At the HSE06 level, substitutional Mn on the Li site in Li$_{2}$ZnOSe (space group P4/mmm) (substituted fraction x = 1/16) (remark: doubtful: the moment doesn't fit the electron count, so bands are partly filled on this k-mesh) shows a computed widest band gap in the vicinity of the Fermi level of 0.609 eV, a computed occupied-unoccupied gap of 0.000 eV, a cell spin magnetic moment of 4.749 Bohr magnetons and a largest single-site spin moment (m$_{max}$) of 3.972 Bohr magnetons.
At the PBE+D3 level, neutral Al on the Ga site (next to 4 As) in Ga$_{2}$Al$_{3}$As$_{3}$Sb$_{2}$ (space group P1) (simulation box of 30 atoms) shows a computed widest band gap in the vicinity of the Fermi level of 0.483 eV and a computed occupied-unoccupied gap of 0.483 eV.
At the r²SCANh level, CdHgTe2 (space group Cm) shows a computed widest band gap in the vicinity of the Fermi level of 0.791 eV and a computed occupied-unoccupied gap of 0.791 eV.
At the PBE level, substitutional Ti on the Sc site (site 1 of 3) in scandium indium nitride Sc$_{5}$In$_{2}$N$_{7}$ (space group R$\bar{3}$m) (x_Ti = 20%) shows a computed widest band gap in the vicinity of the Fermi level of 0.226 eV and a computed occupied-unoccupied gap of 0.000 eV.
According to HSE06, a neutral F interstitial in Bi$_{2}$GeO$_{5}$ (space group Cmc2$_{1}$) (simulation box of 32 atoms) has a computed widest band gap in the vicinity of the Fermi level of 2.804 eV, a computed occupied-unoccupied gap of 0.978 eV, a cell spin magnetic moment of 1 Bohr magnetons and a largest single-site spin moment (m$_{max}$) of 0.299 Bohr magnetons. In experiments on Bi2GeO5 (orthorhombic, Cmc21), the optical gap is 3.35 eV (powder, nanostructure, from absorption edge near 370 nm, nanosheet microflowers, UV-vis diffuse reflectance).
According to r²SCAN0, the neutral Zn vacancy (site 6 of 6) in ordered ZnS$_{0.5}$Se$_{0.5}$ (space group P3m1) (simulation box of 36 atoms) (remark: doubtful: the moment doesn't fit the electron count, so bands are partly filled on this k-mesh) has a computed widest band gap in the vicinity of the Fermi level of 2.196 eV, a computed occupied-unoccupied gap of 0.000 eV, a cell spin magnetic moment of 0.999 Bohr magnetons and a largest single-site spin moment (m$_{max}$) of 0.156 Bohr magnetons.
According to PBEsol, the indium gallium phosphide In$_{5}$GaP$_{6}$ (space group P$\bar{4}$m2) has a computed widest band gap in the vicinity of the Fermi level of 0.650 eV and a computed occupied-unoccupied gap of 0.650 eV.
At the B3LYP level, neutral interstitial P in GaAl$_{2}$PAs$_{2}$ (space group P3m1) (simulation box of 24 atoms) (remark: doubtful) shows a computed widest band gap in the vicinity of the Fermi level of 0.699 eV, a cell spin magnetic moment of 0.500 Bohr magnetons and a largest single-site spin moment (m$_{max}$) of 0.087 Bohr magnetons.
According to HSE06@PBE, substitutional C on the N site (4-fold site) in BaSiN$_{2}$ (space group P2$_{1}$/c) (substituted fraction x = 1/16) has a computed widest band gap in the vicinity of the Fermi level of 2.219 eV, a computed occupied-unoccupied gap of 1.365 eV, a cell spin magnetic moment of 1 Bohr magnetons and a largest single-site spin moment (m$_{max}$) of 0.184 Bohr magnetons. When undoped BaSiN2 (Cmce) is measured, the optical gap is 4.1 eV (roughly, at an unstated temperature).
According to PBE0@PBE, KInTe2 (space group I4/mcm) has a computed widest band gap in the vicinity of the Fermi level of 2.503 eV and a computed occupied-unoccupied gap of 2.503 eV.
According to HSE06@PBE, neutral Si on the Sn site (site 3 of 3) in ordered Sn$_{0.25}$Si$_{0.75}$ (space group R3) (simulation box of 24 atoms) has a computed widest band gap in the vicinity of the Fermi level of 0.828 eV and a computed occupied-unoccupied gap of 0.828 eV.
According to HSE06@PBE, neutral Si on the Ge site (6-fold site) in SnGe$_{4}$SiN$_{8}$ (space group C2/m) (simulation box of 28 atoms) has a computed widest band gap in the vicinity of the Fermi level of 2.770 eV and a computed occupied-unoccupied gap of 2.770 eV.
According to HSE06@PBE, substitutional Zn on the Mg site in perovskite potassium trifluoromagnesate (substituted fraction x = 1/8) has a computed widest band gap in the vicinity of the Fermi level of 9.050 eV and a computed occupied-unoccupied gap of 9.050 eV.
At the B3LYP level, the neutral N vacancy (next to 3 Al and 1 Sc) in ordered Sc$_{0.5}$Al$_{0.5}$N (space group P3m1) (simulation box of 36 atoms) shows a computed widest band gap in the vicinity of the Fermi level of 2.368 eV and a computed occupied-unoccupied gap of 0.000 eV.
At the HSE06@PBE level, substitutional Y on the La site in fergusonite lanthanum orthoniobate (space group C2/c) (substituted fraction x = 1/4) shows a computed widest band gap in the vicinity of the Fermi level of 6.024 eV and a computed occupied-unoccupied gap of 6.024 eV. Experiment gives LaNbO4 (C2/c) an optical gap of 4.35 eV (from a fit that allows for excitons, at an unstated temperature, by diffuse reflectance, on a powder).
At the r²SCAN+D3(BJ) level, Br substituting for Cl in CaCl2 (space group R-3m) (1 in 32) shows a computed widest band gap in the vicinity of the Fermi level of 5.659 eV and a computed occupied-unoccupied gap of 5.659 eV. Measurements on undoped CaCl2 (Pnnm) find a band gap of 10.5 eV (single crystal, XPS and quantum yield).
According to HSE06@PBE, InAl4As4Sb (space group Imm2) has a computed widest band gap in the vicinity of the Fermi level of 1.608 eV and a computed occupied-unoccupied gap of 1.608 eV.
According to HSE06@PBE, the neutral S vacancy (next to 3 Cd and 1 Hg) in cadmium mercury zinc sulfide CdHgZnS$_{3}$ (space group P3m1) (biaxial ε$_{∥}$ = +2%, (0001) plane in the ordered lattice's basis, cell size 24 atoms) has a computed widest band gap in the vicinity of the Fermi level of 1.916 eV and a computed occupied-unoccupied gap of 1.916 eV.
At the GLLB-SC level, substitutional Se on the S site in wurtzite zinc monosulfide (space group P6$_{3}$mc) (substituted fraction x = 1/18) shows a computed widest band gap in the vicinity of the Fermi level of 3.455 eV and a computed occupied-unoccupied gap of 3.455 eV. As measured, undoped ZnS (2H, P63mc) has a band gap of 3.91 eV (2 K, gap at Gamma).
According to PBE, substitutional S on the N site (site 2 of 6) in ordered In$_{0.5}$Al$_{0.5}$N (space group P3m1) (substituted fraction x = 1/18) has a computed widest band gap in the vicinity of the Fermi level of 0.356 eV and a computed occupied-unoccupied gap of 0.000 eV. Measurements on In0.5Al0.5N (alloy, wurtzite, P63mc) find an optical gap of 2.56 eV (film, sputtered on sapphire, degenerate n-type 10^20-10^21 cm-3, Burstein-Moss shifted).
At the LDA level, substitutional Sn on the In site in scandium indium aluminum nitride ScInAlN$_{3}$ (space group P3m1) (substituted fraction x = 1/4) (remark: doubtful) shows a computed widest band gap in the vicinity of the Fermi level of 1.312 eV.
At the PBEsol level, HfPN$_{3}$ (space group Amm2) shows a computed widest band gap in the vicinity of the Fermi level of 0.768 eV and a computed occupied-unoccupied gap of 0.768 eV.
According to HSE06@PBE, the neutral F vacancy in rubidium hexafluorostannate(IV) (space group P$\bar{3}$) (simulation box of 27 atoms) has a computed widest band gap in the vicinity of the Fermi level of 4.097 eV, a computed occupied-unoccupied gap of 1.767 eV, a cell spin magnetic moment of 1 Bohr magnetons and a largest single-site spin moment (m$_{max}$) of 0.259 Bohr magnetons.
At the HSE03 level, a neutral Zn-on-Cd antisite (site 5 of 5) in Cd5ZnSSe5 (space group Pm) (24-atom cell) shows a computed widest band gap in the vicinity of the Fermi level of 1.319 eV and a computed occupied-unoccupied gap of 1.319 eV.